We ran PET-OMAD-S (machine-learned potential) on BiTeS [C2/m] (biaxially strained by -1% in the (001) plane) and found that its strain energy Es is 1.060 meV per atom and its ⟨σ∥⟩ (tension positive) is -0.564 GPa.

We ran HSE06+D3 on C36H30Te6 [P-1] and found that its computed minimum direct energy gap is 1.749 eV.

Experiment gives ScAuSn (F-43m) a volume of 22.04 Å³/atom (diffraction). When MgAgAs-type ScAuSn is calculated with DFT (r2SCAN), the V/N is 23 Å³ per atom.

When ordered In0.6Al0.4P [R3m] is calculated with DFT (r2SCAN), the hole conductivity effective mass (directional harmonic mean) is 0.282 m₀.